AlTe (Fm$\bar{3}$m) (+0.75% uniaxial strain along [001]) was studied in HSE06, where its average volume per atom equals 24.6 Å³ per atom. Ga$_3$BN$_2$P$_2$ (P$\bar{4}$m2) was studied in MACE-MPA-0 (machine-learned potential), where its average volume per atom equals 13.8 Å³ per atom. Within HISS, SnLa$_4$Se$_3$ (I4/mmm) (+0.8% uniaxial strain along [100]) is found to have an average volume per atom of 30.4 Å³ per atom. InGa$_3$NAs$_3$ (Amm2) was studied in HSE06, where its average volume per atom equals 21.0 Å³ per atom. MgGeP2 (I-42d) (at 1.5 GPa) was studied in HSE06, where its average volume per atom equals 21.6 Å³ per atom. NiLaGe$_3$ (I4mm) was studied in mBEEF, where its average volume per atom equals 18.4 Å³ per atom. Within r²SCAN+rVV10, scheelite-type WCaO$_4$ is found to have an average volume per atom of 12.8 Å³ per atom. When it is measured, the volume is 13.03 Å³/atom (diffraction). ordered Mg$_{0.8}$Zn$_{0.2}$Se (R3m) (at 1.5 GPa) was studied in BLYP, where its average volume per atom equals 26.3 Å³ per atom. Within rVV10, HfLi$_2$Cl$_6$ (P$\bar{3}$1m) is found to have an average volume per atom of 22.4 Å³ per atom. TiZn$_6$O$_8$ (Fm$\bar{3}$m) (+1.5% uniaxial strain along [111]) was studied in PET-OMat-S (machine-learned potential), where its average volume per atom equals 10.9 Å³ per atom. Within HSE06, CrMo$_4$ (P$\bar{1}$) is found to have an average volume per atom of 14.6 Å³ per atom. Within HISS, Al$_2$Ga$_3$N$_3$P$_2$ (R3m) is found to have an average volume per atom of 14.1 Å³ per atom. Within PET-OMat-S (machine-learned potential), half-Heusler ZrNiGe (F-43m) (+3% biaxial strain in the (001) plane) is found to have an average volume per atom of 17.7 Å³ per atom. Within MACE-MPA-0 (machine-learned potential), ordered Hf$_{0.25}$Ti$_{0.75}$N (Pmmm) is found to have an average volume per atom of 10.2 Å³ per atom. Within r2SCAN, rutile SnO$_2$ (P4$_2$/mnm) (+3.6% uniaxial strain along [001]) is found to have an average volume per atom of 12.3 Å³ per atom. In the lab, unstrained SnO2 (P42/mnm) shows a volume of 11.91 Å³/atom (diffraction). Al$_3$NiPtCuZr$_3$ (P$\bar{6}$) was studied in EAM (force field), where its average volume per atom equals 17.2 Å³ per atom. Within HSE06, CdPbO3 (R-3) is found to have an average volume per atom of 13.9 Å³ per atom. Within MACE-MPA-0 (machine-learned potential), SnCdCu$_2$Se$_2$S$_2$ (Fmm2) is found to have an average volume per atom of 23.5 Å³ per atom. Within r2SCAN, Fe$_3$VSe$_4$ (P$\bar{4}$3m) (remark: doubtful) is found to have an average volume per atom of 22.3 Å³ per atom. AuLa$_2$Ge (Fm$\bar{3}$m) was studied in SevenNet-l3i5 (machine-learned potential), where its average volume per atom equals 27.0 Å³ per atom. Within MS2, InAuNi (F$\bar{4}$3m) is found to have an average volume per atom of 17.7 Å³ per atom. TiV2Cu (F-43m) was studied in r2SCAN, where its average volume per atom equals 13.6 Å³ per atom. Within PBEsol, ordered Mg$_{0.5}$Zn$_{0.5}$O (Pmmn) (+0.75% biaxial strain in the (100) plane) is found to have an average volume per atom of 9.6 Å³ per atom. Within MACE-MPA-0 (machine-learned potential), Al$_2$RuTi$_3$ (P4/mmm) is found to have an average volume per atom of 15.9 Å³ per atom.